formula	symmetry	functional	remark	formation energy [eV/atom]	experiment
BiInF6	R-3, no. 148	PET-MAD-S 1.6 (machine-learned potential)	doubtful: it relaxed to a cell whose proportions differ from the given one's by over 8%	-2.67	-
Au3ZnGa2	P4/mmm, no. 123	optB88-vdW	doubtful: it includes the strain energy of another functional's geometry	-0.10	-
PtAs2	C2/c	DFT-LDA	-	-0.32	PtAs2 (Pa-3): formation enthalpy = -176 kJ/mol (give or take 0.051, at 298 K, from decomposition pressures by torsion effusion)
Y6InBiO2	Fm-3m	MS-B86bl	-	-1.37	-
LuAlO3	R3c, no. 161	GGA-PBEsol	-	-3.33	-
Sc2PdSi2	P4/mbm, no. 127	GGA-PBEsol	-	-1.00	-
TaV2SiC4	P3m1, no. 156	DFT-LDA	doubtful: it includes the strain energy of another functional's geometry	0.11	-
ScBrI2	Cm, no. 8	r2SCAN+D3(BJ)	-	-1.64	-
ScBr2I	Cmcm, no. 63	r²SCAN	-	-1.85	-
Bi8Te9S3	Pm	PET-OMAD-S+D3(BJ) (machine-learned potential)	-	-0.24	-
Ag2HgSnSe4	I-42m, no. 121	PET-MAD-S 1.6 (machine-learned potential)	-	-0.29	-
MgYZn2Pb	I-4m2, no. 119	DFT-LDA	-	-0.27	-